Computed values

Within hybrid DFT (HSE06), ordered GaSb₀.₅P₀.₅ (space group No. 122) is found to have a computed minimum vertical gap between the valence and conduction bands of 1.71 eV.
Within hybrid DFT (HSE06), In₃Li₃SiTe₄Se₄ (space group No. 3) is found to have a computed minimum vertical gap between the valence and conduction bands of 2.66 eV and a computed fundamental gap including spin–orbit effects of 2.43 eV.
Within hybrid DFT (HSE06), Mg₂Cu₂Li₂PH₄Cl₉ (space group No. 1) is found to have a computed minimum vertical gap between the valence and conduction bands of 4.49 eV.
Ba7Ir2O12 (space group R32) was studied in hybrid DFT (HSE06), where its computed minimum vertical gap between the valence and conduction bands equals 1.25 eV.
Within hybrid DFT (HSE06), MoN₂H₂ (space group No. 160) is found to have a computed minimum vertical gap between the valence and conduction bands of 2.44 eV.
Within r2SCAN+rVV10, CdTe₂ (space group No. 205) is found to have a computed minimum vertical gap between the valence and conduction bands of 0.80 eV.
Within r2SCAN+U+rVV10, Mo₂V₂Ni₆O₁₇ (space group No. 155) is found to have a computed minimum vertical gap between the valence and conduction bands of 1.82 eV.
Within hybrid DFT (HSE06), MgLaCsTe₂S (space group No. 36) is found to have a computed minimum vertical gap between the valence and conduction bands of 2.93 eV, a crystal density of 4.14 g/cm³ and an energy relative to competing phases of 48 meV/atom.
Y₃Sb₅O₁₂ (space group No. 217) was studied in hybrid DFT (HSE06), where its computed minimum vertical gap between the valence and conduction bands equals 4.31 eV, its computed fundamental gap including spin–orbit effects equals 4.28 eV, its crystal density equals 5.66 g/cm³ and its energy relative to competing phases equals -38 meV/atom.
Within hybrid DFT (HSE06), ordered Mg₀.₅Zn₀.₅Te (space group No. 160) is found to have a computed minimum vertical gap between the valence and conduction bands of 2.34 eV and a computed fundamental gap including spin–orbit effects of 2.04 eV.
Within hybrid DFT (HSE06), lithium pertechnetate (LiTcO₄) (space group No. 2) is found to have a computed minimum vertical gap between the valence and conduction bands of 4.81 eV.
Within hybrid DFT (HSE06), ordered WTe₀.₅Se₁.₅ (space group No. 164) is found to have a computed minimum vertical gap between the valence and conduction bands of 1.12 eV.
Within hybrid DFT (HSE06), In₅Li₂As₃Te₄ (space group No. 119) is found to have a computed minimum vertical gap between the valence and conduction bands of 1.16 eV and a computed fundamental gap including spin–orbit effects of 0.96 eV.
TiAlBiCaO₆ (space group No. 146) was studied in hybrid DFT (HSE06), where its computed minimum vertical gap between the valence and conduction bands equals 4.68 eV and its computed fundamental gap including spin–orbit effects equals 4.05 eV.
Within hybrid DFT (HSE06), Tc₃W₃RbCsSb₃Se₃ (space group No. 11) is found to have a computed minimum vertical gap between the valence and conduction bands of 0.42 eV.
Na3AuO2 (space group P42/mnm) was studied in hybrid DFT (HSE06), where its computed minimum vertical gap between the valence and conduction bands equals 3.01 eV and its computed fundamental gap including spin–orbit effects equals 2.93 eV.
Within hybrid DFT (HSE06), FeBa₃Si₂O₈ (space group No. 12) is found to have a computed minimum vertical gap between the valence and conduction bands of 4.24 eV.
Within r2SCANh, Ga₂Ge₂O₇ (space group No. 14) is found to have a computed minimum vertical gap between the valence and conduction bands of 4.38 eV, a crystal density of 5.06 g/cm³ and an energy relative to competing phases of 54 meV/atom.
Within DFT (r2SCAN), Be₂BPN₄ (space group No. 82) is found to have a computed minimum vertical gap between the valence and conduction bands of 4.39 eV.
AlBe₂CuSe₄ (space group No. 82) was studied in hybrid DFT (HSE06), where its computed minimum vertical gap between the valence and conduction bands equals 3.02 eV, its crystal density equals 4.57 g/cm³ and its energy relative to competing phases equals 20 meV/atom.
Within hybrid DFT (HSE06), Ti2SnO6 (space group P321) is found to have a computed minimum vertical gap between the valence and conduction bands of 3.98 eV.
Within hybrid DFT (HSE06), Mg₅Rb₅CsBr₂Cl₁₄ (space group No. 107) is found to have a computed minimum vertical gap between the valence and conduction bands of 5.66 eV.
Within hybrid DFT (HSE06), LiNbO3-type zinc metagermanate is found to have a computed minimum vertical gap between the valence and conduction bands of 3.71 eV and a crystal density of 6.53 g/cm³.
Within hybrid DFT (HSE06), disilicon carbide (Si₂C) (space group No. 138) is found to have a computed minimum vertical gap between the valence and conduction bands of 2.31 eV.
In experiments on NiCr2O4 (spinel, Fd-3m), the optical gap is 1.8 eV (ceramic, 298 K, UV-Vis absorption). NiCr2O4 (space group I41/amd) was studied in r2SCAN+U, where its computed minimum vertical gap between the valence and conduction bands equals 2.02 eV.
Within hybrid DFT (HSE06), AsTe₃ (space group No. 150) is found to have a computed minimum vertical gap between the valence and conduction bands of 1.94 eV and a computed fundamental gap including spin–orbit effects of 1.41 eV.
Mg₄Y₄Nd₈O₂₀BrCl₃ (space group No. 1) was studied in hybrid DFT (HSE06) (remark: 4f levels left out), where its computed minimum vertical gap between the valence and conduction bands equals 5.45 eV.
chalcopyrite CuBSe₂ was studied in hybrid DFT (HSE06), where its computed minimum vertical gap between the valence and conduction bands equals 2.36 eV and its computed fundamental gap including spin–orbit effects equals 2.32 eV.
In experiments on ReSeS (alloy, P-1), the optical gap is 1.39 eV (exciton peak in optical absorption). ReSeS (space group P-1) was studied in hybrid DFT (HSE06), where its computed minimum vertical gap between the valence and conduction bands equals 1.64 eV.
As measured, GaCuSiTe4 (tetragonal) has a density of 5.25 g/cm³ (calculated from X-ray cell). Within hybrid DFT (HSE06), GaCuSiTe₄ (space group No. 23) is found to have a computed minimum vertical gap between the valence and conduction bands of 1.02 eV, a computed fundamental gap including spin–orbit effects of 0.78 eV, a crystal density of 4.99 g/cm³ and an energy relative to competing phases of 103 meV/atom.
As measured, Ga1.5Al0.5O3 (alloy, monoclinic beta, C2/m) has a band gap of 5.15 eV (film, XPS energy loss onset). Within hybrid DFT (HSE06), ordered Ga₁.₅Al₀.₅O₃ (space group No. 141) is found to have a computed minimum vertical gap between the valence and conduction bands of 3.95 eV, a crystal density of 5.31 g/cm³ and an energy relative to competing phases of 65 meV/atom.
BeZnS₂ (space group No. 216) was studied in hybrid DFT (HSE06), where its computed minimum vertical gap between the valence and conduction bands equals 3.72 eV.